1. Cu2Sb-type manganese aluminum germanide, -1% uniaxial strain along [001]: PBEsol+SOC net magnetization 0.69 Bohr magnetons per atom [lab value: unstrained MnAlGe (Cu2Sb type, P4/nmm): saturation moment per atom 0.567 μB]
2. tungsten(VI) chloride in R-3, at 8 GPa: HSE06+D3 (remark: without LO-TO splitting) top zone-centre optical mode 453 cm-1 [lab value: WCl6 (R-3) at ambient pressure: highest zone-centre phonon 409 cm⁻¹ (powder, 295 K, FT-Raman)]